{"formula": "ZnSnP2(01-15) surface", "sg": "No. 160", "xc": "r²SCAN+rVV10", "E_surf [J m-2]": 0.89}
{"formula": "Be2GaSi2N5(102) surface", "sg": "No. 4", "xc": "DFT (r2SCAN)", "remark": "may be polar", "E_surf [J m-2]": 2.02}
{"formula": "half-Heusler ThPtSn", "xc": "DFT (r2SCAN)", "mass per unit volume [g/cm³]": 11.55, "decomposition energy ΔEd (compound minus competing phases) [meV/atom]": -110, "cohesive energy Ec [eV/atom]": 6.14}
{"formula": "Ca6Cu22Ga", "sg": "No. 225", "xc": "DFT (r2SCAN)", "ΔEf [eV/atom]": -0.11}
{"formula": "β-Ga2Se3", "sg": "Cc", "xc": "r²SCAN+rVV10", "atomic volume [Å³/atom]": 24.6, "experimental value": "volume 24.56 Å³/atom (diffraction)"}
{"formula": "P2Te3", "sg": "No. 14", "xc": "HSE06+D3", "theoretical band gap [eV]": 1.13}
{"formula": "BiMo2O7F", "sg": "No. 2", "xc": "r²SCAN+rVV10", "B0 [GPa]": 52}
{"formula": "Na2Li2Cu6Mg2As4S13", "sg": "No. 23", "xc": "hybrid DFT (HSE06)", "theoretical band gap [eV]": 2.43}
{"formula": "NaScTi2Se2S4", "sg": "No. 12", "xc": "DFT (r2SCAN)", "shear modulus μ [GPa]": 20, "Young's modulus E [GPa]": 48}
{"formula": "K2Ni3O7", "sg": "No. 2", "xc": "DFT (PBEsol)", "magnetization M [Bohr magnetons per atom]": 0.00}
{"formula": "Be2Si2C3", "sg": "No. 137", "xc": "DD-r²SCANH", "lowest direct band-to-band transition energy minus band gap in DD-r2SCANH [eV]": 0.15}
{"formula": "TiW(PO4)3", "sg": "No. 161", "xc": "r²SCAN+U", "mass per unit volume [g/cm³]": 3.71, "decomposition energy ΔEd (compound minus competing phases) [meV/atom]": 7}
{"formula": "Tm6Ni3Zn2", "sg": "No. 44", "case": "H interstitial", "xc": "DFT (r2SCAN)", "remark": "4f moments left out", "binding energy of a single interstitial H atom [eV]": 1.06, "relaxation volume of one H interstitial [Å3]": 1.5, "M_tot(host cell + one H atom) − M_tot(host cell) [μB]": -0.53}
{"formula": "ThRuGaH2", "sg": "No. 194", "xc": "DFT (r2SCAN)", "B0 [GPa]": 125}
{"formula": "Ba4Sm2Cu5TaO14", "sg": "No. 127", "xc": "DFT (r2SCAN)", "shear modulus μ [GPa]": 59, "Young's modulus E [GPa]": 150}
{"formula": "Cu2GaBTe4", "sg": "No. 82", "xc": "DD-RSH-CAM with spin-orbit coupling", "theoretical band gap [eV]": 1.43}
{"formula": "GdBO3", "sg": "No. 15", "xc": "DFT (r2SCAN)", "atomic volume [Å³/atom]": 11.3, "experimental value": "volume 11.34 Å³/atom (293 K, diffraction)"}
{"formula": "Ba5Bi2S2", "sg": "No. 36", "xc": "r²SCAN+rVV10", "mass per unit volume [g/cm³]": 5.29, "decomposition energy ΔEd (compound minus competing phases) [meV/atom]": 73, "cohesive energy Ec [eV/atom]": 4.16}
{"formula": "Be2SeS", "sg": "No. 156", "xc": "hybrid DFT (HSE06)", "atomic volume [Å³/atom]": 15.7}
{"formula": "Mg13Cd4In2Te18", "sg": "Pmm2", "xc": "DFT (r2SCAN)", "shear modulus μ [GPa]": 13, "Young's modulus E [GPa]": 34}
{"formula": "SrRuSi2", "sg": "No. 63", "xc": "DFT (r2SCAN)", "B0 [GPa]": 86}
{"formula": "Sb2SiO5(110) surface", "sg": "No. 36", "xc": "DFT (r2SCAN)", "E_surf [J m-2]": 0.04}
{"formula": "ZnSn3O7", "sg": "P-1", "xc": "DFT (r2SCAN)", "ΔEf [eV/atom]": -1.76}
{"formula": "RbPaAs2", "sg": "R-3m", "xc": "DFT (r2SCAN)", "shear modulus μ [GPa]": 24, "Young's modulus E [GPa]": 60}